| Compound | Symmetry | Case | Theory | Remark | Result | measured |
|---|---|---|---|---|---|---|
| Al2GaInN3P | Ima2, no. 46 | - | HSE06 | doubtful: it includes the strain energy of another functional's geometry | energy relative to the Cm ordering 13.37 meV/atom | - |
| ZrPt3Se5Te3 | P3m1 | - | r²SCAN+rVV10 | - | density of electronic states g(E) within roughly 0.4 eV on either side of the Fermi level 0.294 states/eV per atom | - |
| Pd6SbTe2 | I4mm | - | HISS | - | theoretical electronic band gap 0.00 eV | - |
| MnFe6Al5 | Cmmm | - | PBEsol | - | maximum distance from Mn to its first-shell neighbors 2.433 Å | - |
| EuOI | P4/nmm | - | HSE06+D3(BJ) | doubtful | theoretical electronic band gap 1.29 eV | - |
| D022 NbAl3 | I4/mmm | - | GW (G₀W₀@PBE) | - | density of electronic states g(E) within roughly 0.2 eV on either side of the Fermi level 0.128 states/eV per atom | - |
| SnGeSeTe | R3m | +1% uniaxial strain along [0001] | vdW-DF3-opt1 | - | theoretical direct band gap 0.410 eV | - |
| C$_{3}$H$_{6}$Cl$_{6}$Si$_{3}$ | P$\bar{1}$ | - | rVV10 | - | average volume per atom 16.5 Å3/atom | volume = 17.37 Å³/atom (293 K, diffraction) |
| VTi$_{2}$Si$_{3}$C$_{6}$ | P3m1 | uniaxial strain ε = -1% along [11$\bar{2}$0] | MACE-MPA-0 (machine-learned potential) | - | E$_{strain}$ 0.796 meV/atom; uniaxial stress σ (positive in tension) -2.205 GPa | - |
| RbUO$_{3}$Cl | P2$_{1}$/m | uniaxial strain ε = +3% along [100] | r²SCAN+SOC | - | average volume per atom 21.5 Å3/atom | unstrained RbUO3Cl (P21/m): volume = 20.88 Å³/atom (296 K, diffraction) |
| monoclinic Ba$_{2}$BiTaO$_{6}$ | - | under uniaxial strain of +1.5% in the [001] direction, other dimensions fixed | G0W0+BSE | - | reflectance R at λ = 589 nm 16.89 %; refractive index at 589 nm 2.395 | - |
| Ag$_{7}$Cu | C2/m | - | GFN1-xTB (tight binding) | - | average volume per atom 18.3 Å3/atom | - |